DFT results

With r2SCAN meta-GGA, we obtain for tetragonal AgCd<sub>2</sub>AlTe<sub>4</sub> (I-42m) (remark: without LO-TO splitting) an ω<sub>max</sub>(Γ) of 298 cm^-1.
Calculations on tetragonal ordered ZnS<sub>0.5</sub>Se<sub>0.5</sub> (I4<sub>1</sub>/amd) (at 2 GPa) with SevenNet-l3i5 (machine-learned potential) (remark: without LO-TO splitting) yield an ω<sub>max</sub>(Γ) of 241 cm^-1.
With r2SCAN meta-GGA, we obtain for monoclinic CuTi<sub>2</sub>Sb<sub>2</sub>P (Cm) a D<sub>calc</sub> of 6.615 g/cm³, a nearest-neighbor distance averaged over all atoms of 2.630 Å, an a of 7.397 Å, a b of 7.216 Å, a c-axis lattice parameter of 8.943 Å and a cell angle beta (conventional cell) of 114.1 °.
Calculations on pyrite-type ruthenium(IV) sulfide (at 9 GPa) with r2SCAN meta-GGA yield a calculated lowest direct bandgap of 1.176 eV. Measurements on RuS2 (Pa-3) at ambient pressure find a smallest direct gap of 1.85 eV.
With DFT (PBEsol), we obtain for tetragonal thallic phosphate (TlPO<sub>4</sub>) (I-4) a conduction-band effective mass of 0.77 m₀.
Calculations on monoclinic BaSrLaHfO<sub>6</sub> (Cm) with r2SCAN meta-GGA (remark: doubtful: the cell and its end members may not have kept one structure) yield an enthalpy of mixing ΔH<sub>mix</sub> from the C2/m end members Ba<sub>2</sub>LaHfO<sub>6</sub> and Sr<sub>2</sub>LaHfO<sub>6</sub> of 4.708 meV/atom.
Calculations on orthorhombic NbW<sub>2</sub>VC<sub>4</sub> (Cmm2) with r2SCAN+SOC yield a volume per atom of 10.4 A^3/atom.
Calculations on tetragonal Mg<sub>2</sub>BeZnSe<sub>4</sub> (I-42m) with mBEEF yield a volume per atom of 22.9 A^3/atom.
Calculations on tetragonal LaCoNiP<sub>2</sub> (I-4m2) with HSE12 (remark: doubtful: it relaxed to a cell whose proportions differ from the given one's by over 8%) yield a wavenumber of the lowest-lying optical phonon at the Brillouin zone centre (negative if imaginary) of 130.6 cm^-1.
Calculations on tetragonal Mg<sub>2</sub>CdZnTe<sub>4</sub> (P-4m2) (+1% biaxial strain in the (110) plane) with PET-OMAD-S (machine-learned potential) yield a volume per atom of 32.4 A^3/atom.
Calculations on tetragonal Mn2YSi2 (I4/mmm) (constrained to the ScMn2Si2 lattice) with r2SCAN meta-GGA (remark: doubtful) yield a wavenumber of the lowest-lying optical phonon at the Brillouin zone centre (negative if imaginary) of 196.7 cm^-1.
Calculations on orthorhombic Nb<sub>4</sub>Mo<sub>3</sub>Ni (Pmmm) with DFT (PBEsol) (remark: without LO-TO splitting) yield an ω<sub>max</sub>(Γ) of 257 cm^-1.
Calculations on Ti2Bi5O12 (C2/m) with MACE-MPA-0 (machine-learned potential) (remark: without LO-TO splitting) yield an ω<sub>max</sub>(Γ) of 610 cm^-1.
Calculations on orthorhombic K<sub>4</sub>Na<sub>3</sub>LiS<sub>2</sub>Se<sub>2</sub> (Fmm2) with vdW-DF-cx yield a harmonic mean of the directional hole effective masses of 1.403 m₀ and an enthalpy of mixing ΔH<sub>mix</sub> from the P4mm end members K<sub>2</sub>Li<sub>2</sub>SSe and K<sub>2</sub>Na<sub>2</sub>SSe of 11.61 meV/atom.
Calculations on fluorite-type PtSn<sub>2</sub> (+2% biaxial strain in the (111) plane) with HSE06 hybrid DFT yield an average DOS within approximately ±0.2 eV of the Fermi level of 0.289 states/eV per atom, an average v<sub>F</sub> of 10.21 10⁵ m/s, a total energy per atom referenced to zero strain of 8.425 meV/atom and an avg. in-plane stress (+ = tension) of 2.985 GPa.
Calculations on C54 titanium disilicide (Fddd) (+2.4% uniaxial strain along [100], other dimensions held) with DFT (PBEsol) yield an average DOS within approximately ±0.2 eV of the Fermi level of 0.366 states/eV per atom, a total energy per atom referenced to zero strain of 7.882 meV/atom and a stress along the uniaxial loading direction (positive for tension) of 7.285 GPa.
Calculations on ScSbSe (P4/nmm) (+3% uniaxial strain along [001]) with r2SCAN meta-GGA yield an average lateral strain of -0.348 %.
Calculations on tetragonal Y<sub>3</sub>Co<sub>2</sub>Ga (P4/mmm) (-2.25% biaxial strain in the (001) plane) with DFT (PBEsol) yield a volume per atom of 19.0 A^3/atom.
With DFT (PBEsol), we obtain for tetragonal CsNaMg<sub>2</sub>P<sub>2</sub> (P4mm) a calculated E<sub>gap</sub> of 1.15 eV.
With HSE06 hybrid DFT, we obtain for hexagonal NaICl<sub>2</sub> (P6<sub>3</sub>/mmc) a volume per atom of 33.1 A^3/atom.
Calculations on tetragonal Mo<sub>5</sub>PtAl<sub>2</sub> (P-4m2) with EAM (force field) yield an elastic constant C<sub>44</sub> of 75.15 GPa, a ν<sub>H</sub> of 0.311, a longitudinal wave velocity of the polycrystalline aggregate of 5.896 km/s, an aggregate shear-wave velocity V<sub>S</sub> of 3.087 km/s and a Θ<sub>D</sub> (elastic) of 405.6 K.
Calculations on cubic Ti<sub>4</sub>Ni<sub>3</sub>PtGe<sub>4</sub> (P-43m) with DFT (PBEsol) yield a D<sub>calc</sub> of 7.721 g/cm³, a nearest-neighbor distance averaged over all atoms of 2.445 Å, an a of 5.682 Å, an average nearest-neighbor distance around Pt (CN = 8) of 2.529 Å and an average nearest-neighbor distance around Ni (CN = 8) of 2.438 Å.
Calculations on tetragonal mercury indium selenide (HgIn<sub>2</sub>Se<sub>4</sub>) (P-42m) with HSE12 yield a volume per atom of 29.3 A^3/atom. Experiment gives HgIn2Se4 (I-4) a volume of 28.00 Å³/atom (diffraction).
Calculations on orthorhombic Bi<sub>2</sub>ZrO<sub>5</sub> (Cmc2<sub>1</sub>) (on the lattice of Bi2TiO5) with r2SCAN meta-GGA yield a wavenumber of the lowest-lying optical phonon at the Brillouin zone centre (negative if imaginary) of 70.55 cm^-1.
With optB88-vdW, we obtain for Na2CaHfTe4 (P2/m) (remark: doubtful: the gap is so narrow that the bands may be inverted) a conduction-band effective mass of 0.34 m₀.
Calculations on rhombohedral In<sub>3</sub>Al<sub>2</sub>P<sub>3</sub>As<sub>2</sub> (R3m) with r2SCAN-L yield a harmonic mean of the directional hole effective masses of 0.229 m₀.
Calculations on tetragonal ZrMoN (P4/nmm) with revTPSS yield an average DOS within approximately ±0.2 eV of the Fermi level of 0.423 states/eV per atom.
With SOGGA, we obtain for CaSc2Pt3 (P4/mmm) an average DOS within approximately ±0.2 eV of the Fermi level of 0.539 states/eV per atom.
With EAM (force field), we obtain for tetragonal WPd<sub>2</sub>Ag (P4/mmm) (+0.75% biaxial strain in the (001) plane) a wavenumber of the lowest-lying optical phonon at the Brillouin zone centre (negative if imaginary) of 71.94 cm^-1.
Calculations on orthorhombic AgCNS (Pnnm) (-0.75% biaxial strain in the (001) plane) with DFT-LDA yield a total energy per atom referenced to zero strain of 0.260 meV/atom and an avg. in-plane stress (+ = tension) of -0.285 GPa.
With PBEsol+DMFT, we obtain for monoclinic Fe<sub>2</sub>AuC (C2/m) a long-time d-shell moment in the paramagnet (maximum over sites) of 1.284 Bohr magnetons, a largest instantaneous d-electron local moment of 2.079 Bohr magnetons and a QP mass enhancement of 3.201.
Calculations on KCaSb (P63/mmc) with r2SCAN meta-GGA yield a D<sub>calc</sub> of 3.462 g/cm³, a nearest-neighbor distance averaged over all atoms of 3.338 Å, an a of 5.629 Å, a c-axis lattice parameter of 7.026 Å and a mean distance d<sub>avg</sub> of the 11 nearest atoms from the Ca site of 3.540 Å.